Computed values

Calculations on BeTe (F-43m) with r²SCAN+rVV10 yield a shear modulus of 43 GPa and a Young's modulus of 104 GPa.
With r²SCAN, we obtain for MgBaSiS₄ (Ama2) a shear modulus of 19 GPa and a Young's modulus of 49 GPa.
With r²SCAN+rVV10, we obtain for ordered Mg₀.₂₅Hg₀.₇₅Te (I-42m) a shear modulus of 13 GPa and a Young's modulus of 35 GPa.
Calculations on pyrochlore scandium disilicate with r²SCAN+rVV10 yield a shear modulus of 168 GPa and a Young's modulus of 418 GPa. Measurements on Sc2Si2O7 (beta (type C), C2/m) find a Young's modulus of 229 GPa (ceramic, 300 K, nanoindentation).
Calculations on ordered Zr₀.₈Ti₀.₂O (P31m) with r²SCAN+U yield a shear modulus of 126 GPa and a Young's modulus of 311 GPa.
Calculations on PdMgO₃ (R-3) with r²SCAN+rVV10 yield a shear modulus of 81 GPa and a Young's modulus of 211 GPa.
With r²SCAN, we obtain for Ba3Ru2O10 (P-1) a shear modulus of 27 GPa and a Young's modulus of 72 GPa.
Calculations on ZrNaCs₂TeI₅ (I4) with r²SCAN+rVV10 yield a shear modulus of 7 GPa and a Young's modulus of 18 GPa.
With r²SCAN, we obtain for Ti₂Mg₁₅O₁₄NF₄ (P2/m) a shear modulus of 104 GPa and a Young's modulus of 252 GPa.
Calculations on ReB2-type manganese diboride with r²SCAN yield a shear modulus of 239 GPa and a Young's modulus of 549 GPa.
Calculations on aluminum monosulfide (Pnnm) with r²SCAN yield a shear modulus of 11 GPa and a Young's modulus of 28 GPa.
Calculations on Ga₄ZnON₄ (R3m) with r²SCAN yield a shear modulus of 95 GPa and a Young's modulus of 244 GPa.
Calculations on Sn₇Pt₂Bi₂Lu₁₀Ge₃O₄₂ (P-3m1) with r²SCAN yield a shear modulus of 105 GPa and a Young's modulus of 268 GPa.
Calculations on ZnLi₄P₂ (Cc) with r²SCAN+rVV10 yield a shear modulus of 47 GPa and a Young's modulus of 108 GPa.
With r²SCAN+rVV10, we obtain for Pd₆TeO₈ (Fm-3m) a shear modulus of 37 GPa and a Young's modulus of 103 GPa.
With r²SCAN+U, we obtain for MoLuO₄ (C2/c) a shear modulus of 80 GPa and a Young's modulus of 208 GPa.
Calculations on Zr₃Se₄ (Cmmm) with r²SCAN+rVV10 yield a shear modulus of 44 GPa and a Young's modulus of 113 GPa.
With r²SCAN, we obtain for Hf₃Al₈N₁₂ (P31m) a shear modulus of 96 GPa and a Young's modulus of 245 GPa.
Calculations on Bi₂La₃Te₃ (I4/mmm) with r²SCAN+rVV10 yield a shear modulus of 26 GPa and a Young's modulus of 66 GPa.
With GGA-PBEsol, we obtain for hollandite-type Ir₄KO₈ (I4/m) a shear modulus of 33 GPa and a Young's modulus of 91 GPa.
With GGA-PBEsol, we obtain for Nb₂SiS (P-6m2) a shear modulus of 99 GPa and a Young's modulus of 253 GPa.
Calculations on BiIn₂K₂Sb (C2/m) with r²SCAN+rVV10 yield a shear modulus of 14 GPa and a Young's modulus of 36 GPa.
With r²SCAN, we obtain for Sc2WC3 (C2/m) a shear modulus of 166 GPa and a Young's modulus of 394 GPa.
Calculations on Sr2LaO3 (R-3m) with r²SCAN+rVV10 yield a shear modulus of 28 GPa and a Young's modulus of 75 GPa.